DFT results

compound & symmetry & method & remark & volume [Å³ per atom] & measured \\
\hline
BaV$_{2}$MoO$_{8}$ (barium vanadium molybdenum oxide) & C2/m, no. 12 & SevenNet-0 (machine-learned potential) & - & 17 & - \\
Co-Ni-Ag-Al compound Co$_{3}$NiAg$_{2}$Al$_{6}$ & I4mm, no. 107 & HISS & doubtful & 13 & - \\
Ba-Mg compound BaMg & Pmma, no. 51 & DFT-HSE06 & - & 42 & - \\
Lu-Au compound Lu$_{3}$Au$_{5}$ & P$\bar{6}$2m, no. 189 & DFT-PBEsol & - & 20 & - \\
BeZn$_{2}$Hg$_{2}$Te$_{5}$ (beryllium zinc mercury telluride) & Pm, no. 6 & revTPSS & - & 30 & - \\
Ca-Au-Ag compound Ca$_{2}$Au$_{3}$Ag & Fmmm, no. 69 & PET-OMat-S (machine-learned potential) & - & 23 & - \\
Mg-Zr-Rh compound MgZrRh & Pnma, no. 62 & DFT-r2SCAN & - & 18 & - \\
IrSbS & Pca2$_{1}$, no. 29 & DFT-HSE06 & - & 18 & volume 18.23 Å³/atom (diffraction) \\
Zr2Pd2InBi & I-42d & DFT-r2SCAN & - & 22 & - \\
Ga$_{2}$V$_{2}$O$_{7}$ (gallium vanadium oxide) & C2/m, no. 12 & DFT-PBEsol & - & 12 & - \\
Zn$_{2}$Cd$_{2}$SSe$_{2}$Te & Amm2, no. 38 & DFT-PBEsol & - & 26 & - \\
NiAs-type AlP & - & DFT-r2SCAN & - & 16 & - \\
CuPN2 & Fdd2 & DFT-PBEsol & doubtful: it relaxed to a cell whose proportions differ from the given one's by over 8% & 9 & - \\
In$_{3}$Ga$_{4}$P$_{2}$As$_{5}$ & Cm, no. 8 & DFT-HSE06 & - & 24 & - \\
CoPd$_{2}$Se$_{4}$ (cobalt palladium selenide) & C2/m, no. 12 & DFT-PBEsol & - & 17 & - \\
Sr-Zn-In-Ga compound Sr$_{2}$Zn$_{2}$InGa$_{5}$ & C2, no. 5 & DFT-PBEsol & - & 21 & - \\